[HSE] tetragonal tungstic oxide in P4/ncc, ε_biax = +2% in the (001) plane: atomic volume = 14.1 A^3/atom; vs experiment: unstrained WO3 (P4/ncc): volume 13.74 Å³/atom (diffraction)
[GGA-PBEsol] yttrium oxytelluride (Y2O2Te) in I4/mmm, -0.8% strain applied along the [100] axis: atomic volume = 18.5 A^3/atom
[PET-OMat-S (machine-learned potential)] Sn1 Ta1 in P6/mmm: atomic volume = 23.4 A^3/atom
[PET-OMat-S (machine-learned potential)] F6 Lu1 Rh1 in R-3: atomic volume = 15.5 A^3/atom
[PET-OMAD-S (machine-learned potential)] Bi3 Sb1 Tl4 in P-43m: atomic volume = 39.1 A^3/atom
[r2SCAN+D3(BJ)] Cl2 Se1 Zn2 in C2/m: atomic volume = 20.2 A^3/atom
[N12] antiperovskite Sr3SnO, ε_biax = +1.2% in the (001) plane: atomic volume = 27.0 A^3/atom
[GGA-PBEsol] PtRh3 in Pmm2: atomic volume = 13.9 A^3/atom
[PET-OMAD-S (machine-learned potential)] Cu1 In5 Y1 in P4/mmm: atomic volume = 22.5 A^3/atom
[GGA-PBEsol] In2AlP2As in I-4m2, -1.6% biaxial strain in the (001) plane: atomic volume = 24.1 A^3/atom
[HSE] SrPt2Al9 in P6/mmm: atomic volume = 19.2 A^3/atom
[PET-OMAD-S (machine-learned potential)] t-hafnium dioxide: atomic volume = 10.9 A^3/atom; vs experiment: HfO2 (P21/c): volume 11.53 Å³/atom (diffraction)
[HISS] Al3 Mn1 Rh2 in P4/mmm, ε_biax = +0.75% in the (001) plane: atomic volume = 13.8 A^3/atom
[GGA-PBEsol] Ti2CN in Pmmn: atomic volume = 9.6 A^3/atom
[GGA-PBEsol] Si6 Ti1 Zr2 in C222: atomic volume = 15.5 A^3/atom
[GGA-PBEsol] VCu2 in P6/mmm: atomic volume = 11.8 A^3/atom